Q: What does PET-OMat-S (machine-learned potential) give for a trigonal AlBN₂(112̄0) slab (P3m1) (5.7 Å slab)?
A: The surface energy is 0.5 J/m2.

Q: What does rev-vdW-DF2 give for TaWS2Se2 (P3m1)?
A: The density of states within about 0.4 eV of the Fermi level is 0.366 states/eV per atom.

Task: estimate the PBEsol result for a neutral interstitial oxygen atom in L12 Cu₃Pt (periodic cell with 32 atoms).
Answer: largest shift of a host atom 0.175 Å

Q: What does PW91 give for an anatase hafnium oxide(001) slab (I4₁/amd) (7.9 Å slab)?
A: The ionization energy is 6.0 eV.

Task: estimate the LDA result for a 2D slab of tetragonal iron(II) sulfide (FeS) (P4/nmm) (4-layer slab) (remark: doubtful).
Answer: density of states within about 0.2 eV of the Fermi level 0.503 states/eV per atom

Q: What does PBE give for a (112̄0) slab of rhombohedral iron palladium (FePd) (R3̄m) (8.2 Å slab)?
A: The density of states within about 0.2 eV of the Fermi level is 0.891 states/eV per atom, the spin polarisation near the Fermi level is -65.32 % and the largest spin moment on one atom is 3.063 μB.

Task: estimate the PBEsol result for Ge substituting for Al in GaAlO3 (R3c) (1 in 8).
Answer: lattice constant a 4.929 Å, lattice constant c 13.28 Å, mean distance from the doped site to its 6 nearest neighbours 2.023 Å and change in volume per atom 2.210 %

Q: What does PBE0@PBE give for a (112̄0) slab of rhombohedral lithium indium oxide (LiInO₂) (R3̄m) (7.9 Å slab)?
A: The ionization energy is 7.0 eV.

Task: estimate the PBEsol result for a tetragonal CeZnSbO(100) slab (P4/nmm) (4.1 Å slab).
Answer: mean distance to the nearest neighbour 2.419 Å, distance between the film's outermost nuclei 3.279 Å and shortest distance between two atoms 2.218 Å

Task: estimate the LDA result for a neutral vacant aluminum site (site 2 of 2) in orthorhombic InGa₂Al₂As₅ (Imm2) (periodic cell with 30 atoms) (remark: doubtful).
Answer: net spin moment of the cell 0.428 μB and largest spin moment on one atom 0.047 μB

Q: What does RPBE give for a neutral vacant bismuth site in rhombohedral Li₂NbBiO₆ (R3) (periodic cell with 40 atoms)?
A: The calculated widest gap near the Fermi level is 0.904 eV and the calculated gap between filled and empty levels is 0.000 eV.

Task: estimate the HSE06@PBE result for tetragonal SnGeO₄ (I4₁/a).
Answer: calculated band gap 2.5 eV

Task: estimate the SevenNet-0 (machine-learned potential) result for a strontium substitutional on calcium in infinite-layer CaCuO₂ (site fraction 1/8).
Answer: substitution energy 0.3 eV

Q: What does PBE give for orthorhombic SnGeF₄ (C222₁)?
A: The mean distance from Ge to its 4 nearest neighbours is 2.070 Å.

Q: What does PBE give for a lead substitutional on aluminum (site 2 of 2) in trigonal GaAlN₂ (P3m1) (site fraction 1/8) (remark: doubtful: it includes the strain energy of another functional's geometry)?
A: The substitution energy is 6.0 eV.

Task: estimate the r2SCAN result for a tetragonal LaIrGe₃(100) slab (I4mm) (4.5 Å slab).
Answer: work function 4.3 eV

Task: estimate the PBEsol0 result for tetragonal SrCaAu₄O₈ (I4̄).
Answer: calculated widest gap near the Fermi level 4.049 eV and calculated gap between filled and empty levels 4.049 eV

Q: What does vdW-DF-cx give for a monoclinic Ru₂Ir(001) slab (C2/m) (18.7 Å slab)?
A: The work function is 5.0 eV.

Q: What does rev-vdW-DF2 give for a monoclinic CaYAgGe(100) slab (C2/m) (5.5 Å slab)?
A: The work function is 3.0 eV.

Q: What does PBE give for a (110) film of NiAl (about 14 Å thick, with Fe for the outermost Al)?
A: The density of states within about 0.2 eV of the Fermi level is 0.655 states/eV per atom, the spin polarisation near the Fermi level is -35.47 % and the largest spin moment on one atom is 3.007 μB.

Task: estimate the PBEsol result for a neutral vacant sodium site (site 1 of 2) in rhombohedral Na₂BiNbO₆ (R3) (periodic cell with 30 atoms).
Answer: mean outward shift of the defect site's first shell of neighbours 0.090 Å and largest shift of a host atom 0.141 Å

Task: estimate the revTPSS result for tetragonal TiWAl₆ (P4/mmm).
Answer: density of states within about 0.4 eV of the Fermi level 0.350 states/eV per atom

Task: estimate the LDA result for a cobalt substitutional on chromium in rhombohedral chromium(III) chloride (site fraction 1/8).
Answer: calculated widest gap near the Fermi level 0.945 eV and calculated gap between filled and empty levels 0.945 eV
Measurements on undoped CrCl3 (R-3) find an optical gap of 1.76 eV (single crystal, low-temperature absorbance).

Task: estimate the WC result for a neutral vacant gold site in rhombohedral AuCd (R3̄m) (Au-rich limit, 32-atom supercell) (remark: doubtful: it includes the strain energy of another functional's geometry).
Answer: formation energy 1.0 eV